GeGaSbTe4, atomically thin sheet, double layer, interlayer rotation 180°, Te at the Sb top site by LDA => computed band gap 0.00 eV
ordered Cd0.25Hg0.25Zn0.5Se0.5Te0.5 [No. 25], 2:2 superlattice by PBE0 => computed band gap 1.71 eV
Al3P2As [No. 8] by GFN1-xTB (tight binding) => bulk modulus 69 GPa
ordered Ta0.5Nb0.5O2F [No. 51], 2:2 superlattice by SevenNet-l3i5 (machine-learned potential) => formation energy -2.76 eV per atom
SbSI [Pnma] by PET-OMat-S+D3(BJ) (machine-learned potential) => volume 28.9 Å³ per atom; vs experimental value: volume 29.73 Å³/atom (diffraction)
PtPdGe2 [No. 26] by PET-OMat-S (machine-learned potential) => volume 16.7 Å³ per atom
LiAu3 [No. 194] by PBEsol => volume 15.9 Å³ per atom; vs experimental value: LiAu3 (Pm-3m): volume 15.68 Å³/atom (diffraction)
NaCl-type SrS by AM05 => electron effective mass 0.41 electron masses
ordered InP0.5Sb0.5 [No. 160] by AM05 => volume 30.5 Å³ per atom
HfVO4 [Cmmm], 1 + 1 superlattice by r2SCAN => largest spin moment on one atom 1.021 μB
FeBr2, sheet, two layers, turned 180°, Br over a deeper Br by r²SCAN+rVV10 => magnetic moment 1.33 μB per atom
HfSe2, sheet by PBE+D3(BJ) => lattice constant a 3.733 Å, mean distance to the nearest neighbour 2.675 Å, height between the outermost atoms 3.170 Å
BiSbSeTe2, atomically thin sheet, 2L, parallel orientation, Te eclipsing Te by LDA => ionization energy 5.22 eV
MoS2, sheet, two layers, turned 180°, S over S by LDA => ionization energy 5.91 eV
BiSbTe3, atomically thin sheet, 180°-twisted bilayer with Te directly above non-interfacial Te by PBE+D3(BJ) => lattice constant a 4.287 Å, mean distance to the nearest neighbour 3.049 Å, height between the outermost atoms 17.77 Å, spacing of the two layers' centres 10.28 Å
Cs2AgAuO2 [No. 38], 2:2 superlattice by r2SCAN => mean distance from Ag to its 2 nearest neighbours 2.060 Å